Computed values

WC run on Cu2O (Pn-3m), -0.5% biaxial strain in the (001) plane finished: electron effective mass = 0.94 m_0 [measured: unstrained Cu2O (cuprite, Pn-3m): electron mass 1 m_e (single crystal, 1.2 K, magneto-absorption up to 32 T with exciton level fit)]
r2SCAN+D3(BJ) run on BaSrCl4 (P4/mmm, #123) finished: electron effective mass = 0.72 m_0